Calculated properties

With PET-OMAD-S (machine-learned potential), we obtain for Ba3Sr3Zn2CdIn3 (#44) a volume per atom of 33.0 Å³ per atom.
With PBEsol, we obtain for LuSbO4 (#14) (keeping the LuBiO4 lattice) an elastic-constant Debye temperature T_D of 317.2 K.
Calculations on Ca2AuO2Cl (R-3m) (-2% biaxial strain in the (0001) plane) with HSE06 (remark: doubtful) yield a hole effective mass (harmonic mean over directions) of 2.707 m₀.
With HSE06, we obtain for BaP3 (P21/c) an E_onset (α = 10 μm⁻¹) of 2.493 eV, a reflectivity at 589 nm of 30.35 %, a real refractive index (589 nm) of 3.453, an Im(ñ) at 589 nm of 0.002, a real refractive index (193 nm) of 2.078 and an Im(ñ) at 193 nm of 2.014.
Calculations on chlorine (#64) with GW (G₀W₀@r2SCAN) yield a calculated VBM–CBM gap of 4.82 eV.
With SCAN, we obtain for Zr2MnNi2 (#71) a calculated VBM–CBM gap of 0.00 eV.
Calculations on YAu3Si2 (#191) with HSE06 yield a calculated VBM–CBM gap of 0.00 eV.
Calculations on Sr2RuFeO6 (#12) (-1% axial strain in the [100] direction) with PET-OMat-S (machine-learned potential) yield an E_strain of 0.754 meV per atom and a uniaxial tensile stress (negative in compression) of -1.989 GPa.
Calculations on cyclooctasulfur monoxide (#29) (P = 4 GPa) with r2SCAN+D3(BJ) yield a volume per atom of 19.3 Å³ per atom. When S8O (Pca21) at ambient pressure is measured, the volume is 23.66 Å³/atom (diffraction).
Calculations on HfZrW2Se2Te6 (Pm) with rev-vdW-DF2 yield a density of states within about 0.4 eV of the Fermi energy of 0.626 states/eV per atom.
Calculations on LaPtPd2Ga2 (#65) with WC yield a density of states within about 0.2 eV of the Fermi energy of 0.481 states/eV per atom.
With BEEF-vdW, we obtain for Co2IrNi3Ga2 (P-4m2) a volume per atom of 12.3 Å³ per atom.